Computed values

[DFT-r2SCAN] CaMgSi (Pnma, #62): ΔHf = -0.50 eV atom⁻¹
[optB86b-vdW] γ-BrCu (F-43m, #216): bulk modulus B = 49 GPa; vs experiment: bulk modulus = 36.6 GPa (powder, high-pressure neutron diffraction)
[rVV10] θ-Al2Cu: volume = 15.0 Å³ per atom; vs experiment: volume = 14.96 Å³/atom (diffraction)
[HISS] ClTl (Pm-3m, #221), r2SCAN+rVV10 optimized structure: theoretical minimum direct energy gap = 3.00 eV; vs experiment: smallest direct gap = 3.42 eV
[B3LYP] FeB-type SiZr: a-axis length = 7.075 Å, unit cell dimension b = 3.822 Å, c = 5.338 Å; vs experiment: a = 6.968, b = 3.778, c = 5.291 Å (diffraction, on the paper's own axes)
[PET-MAD (a learned potential that was trained on r2SCAN), at its own relaxed structure and not DFT's] CaC2 (I4/mmm): volume = 16.2 Å³ per atom; vs experiment: CaC2 (P-1): volume = 16.32 Å³/atom (diffraction)
[HSEsol] trippkeite (As2CuO4): total magnetic moment per atom = 0.14 μ_B/atom; vs experiment: net moment = 0.15 μB/atom (at 1.85 K, by SQUID magnetometry, on randomly oriented crystals)
[revPBE] S3Zr (P21/m, #11): volume = 27.7 Å³ per atom
[HSE06+D3] Ca3Ga3O14Si2Ta (P321, #150): theoretical minimum direct energy gap = 6.08 eV
[SCAN] CaGeO3 perovskite (Pnma): volume = 10.4 Å³ per atom; vs experiment: volume = 10.32 Å³/atom (diffraction)
[vdW-DF3-opt2] BeAl2O4 (Pnma): C33 = 500 GPa, C44 = 140 GPa, C66 = 140 GPa
[DFT-HSE06] C14 Mn2Nb: ΔHf = 0.16 eV atom⁻¹; vs experiment: formation enthalpy = -45.2 kJ/mol (at 298 K, by drop calorimetry)
[PBE0] PbFCl-type ClFSr: theoretical minimum direct energy gap = 8.11 eV
[r2SCANh] α-Sb2Te3: a-axis length = 4.284 Å, c = 32.202 Å; vs experiment: a = 4.252 Å (trigonal)
[MS2] cubanite (CuFe2S3) (Pnma): ΔHf = -0.34 eV atom⁻¹
[G0W0@HSE06] CrOCl (Pmmn), on the r2SCAN+U+rVV10 structure: theoretical minimum direct energy gap = 4.37 eV; vs experiment: band gap = 2.8 eV